Simulation summary

triclinic In₅SnSb₃Te (P1)
functional: r²SCAN
volume per atom: 36 Å^3/atom

tetragonal BeMgSn₂P₄ (I4̄2m)
functional: SCAN
volume per atom: 22 Å^3/atom

tetragonal indium tantalate (InTaO₄) (I4₁/a)
functional: HISS
remark: without LO-TO splitting
maximum zone-center phonon frequency (no LO-TO splitting): 835 cm^-1
measured: InTaO4 (P2/c): highest zone-centre phonon 829 cm⁻¹ (powder, Raman scattering)

cubic FeRhCoSi (F4̄3m)
functional: PBEsol
ΔEf: -0.4 eV per atom

tetragonal Li₂HgSiSe₄ (I4̄2m)
functional: PBEsol
calculated Eg: 1.2 eV

rutile GeO2 (P42/mnm), +4.5% shear strain between [001] and [110]
functional: rigid-ion Morse (force field)
strain energy: 10.08 meV atom⁻¹
τ: 7.650 GPa

Nb4MoAl (P4/mmm)
functional: HSE06
volume per atom: 17 Å^3/atom

tetragonal RuNiCuAl₂ (I4mm), uniaxial ε_[110] = +2.4%, ε⊥ = 0
functional: PBEsol
calculated Eg: 0.0 eV

Bi3SbS4Te2 (Pm)
functional: HSE06+D3(BJ)
volume per atom: 27 Å^3/atom

tetragonal CaLa₂Mg (P4mm)
functional: r²SCAN
ΔEf: 0.0 eV per atom

tetragonal K₂GeCl₆ (I4/m)
functional: PBEsol
ΔEf: -1.4 eV per atom

rhombohedral Hf₂In₂N (R3̄m)
functional: AM05
volume per atom: 18 Å^3/atom

orthorhombic NbIrZn (Cmcm)
functional: MACE-MPA-0 (machine-learned potential)
bulk modulus: 181 GPa

RbIrTe2 (P63/mmc)
functional: HSE06
me*: 0.25 m_e

cubic NaKS (F4̄3m)
functional: PBEsol
ΔEf: -1.0 eV per atom

tetragonal MgZnGa (I4mm)
functional: SCAN+rVV10
volume per atom: 17 Å^3/atom

NaEuS2 (R-3m)
functional: r²SCAN+SOC
density of states N(E) averaged over approximately EF ± 0.4 eV: 0.601 states/eV per atom
maximum spin magnetic moment on a single atom: 6.087 μB
maximum magnitude of the site-projected orbital moment: 0.412 μB

trigonal YPO₂S (P3m1)
functional: PBEsol
ΔEf: -1.8 eV per atom

rhombohedral Cs₂SeN₂ (R3̄m)
functional: MACE-MPA-0 (machine-learned potential)
remark: doubtful: it relaxed to a cell whose proportions differ from the given one's by over 8%
VRH shear modulus G: 4.76 GPa
VRH-averaged elastic modulus E: 12.89 GPa
elastic stiffness constant C11: 26.09 GPa
elastic stiffness constant C12: 14.32 GPa
elastic stiffness constant C13: 10.60 GPa
elastic stiffness constant C33: 15.55 GPa

MgTaCu2 (P4/mmm)
functional: HSE06
remark: without LO-TO splitting
maximum zone-center phonon frequency (no LO-TO splitting): 256 cm^-1

cubic ZrPt₇ (Fm3̄m)
functional: PBEsol
remark: without LO-TO splitting
maximum zone-center phonon frequency (no LO-TO splitting): 190 cm^-1

tetragonal aluminium selenide (Al₂Se₃) (I4₁md)
functional: HSE06
calculated Eg: 3.6 eV
measured: Al2Se3 (wurtzite, P63mc): band gap 3.1 eV (298 K)

trigonal SbSeCl (P3m1)
functional: rVV10
volume per atom: 29 Å^3/atom

rhombohedral ordered SnSe₀.₅S₁.₅ (R3̄m), ε_biax = +1.2% in the (0001) plane
functional: r²SCAN
volume per atom: 25 Å^3/atom

LaAuSn (P63mc), +2% biaxial strain in the (0001) plane, other dimensions held
functional: PBEsol
strain energy: 12.91 meV atom⁻¹
mean in-plane normal stress in the tension-positive convention: 3.864 GPa

tetragonal ScYInGa (P4mm), keeping the LaYInGa lattice
functional: r²SCAN
electron-phonon resistivity at 300 K: 57 micro-ohm cm

CaPtWO6 (P312), on the lattice of SrPtWO6
functional: PBEsol
softest optical mode frequency at q = 0 (negative if unstable): 105.1 cm^-1

monoclinic CdMg₂S₂O (Cm)
functional: MACE-MPA-0 (machine-learned potential)
ΔEf: -1.4 eV per atom

InAl3N4 (P3m1)
functional: MACE-MPA-0 (machine-learned potential)
volume per atom: 12 Å^3/atom

wurtzite BP (P63mc), -3.6% uniaxial strain along [0001]
functional: HISS
calculated direct band gap: 3.825 eV
measured: BP (F-43m): smallest direct gap 4.25 eV (film, photo- and electroreflectance)

rhombohedral Mg₂Zn₂S₃Se (R3m)
functional: PET-OMAD-S (machine-learned potential)
orientation-averaged phonon thermal conductivity at 300 K: 9.906 W/mK
phonon thermal conductivity perpendicular to the c-axis at 300 K: 12.22 W/mK
κL,c(300 K): 5.270 W/mK
isotopically pure lattice thermal conductivity κ_pure at 300 K, averaged over x, y and z: 10.24 W/mK

rhombohedral NaAgCaPbCl₆ (R3)
functional: r²SCAN
⟨ε∞⟩: 3.205
isotropically averaged refractive index n(λ → ∞): 1.790
birefringence (ne − no): -0.003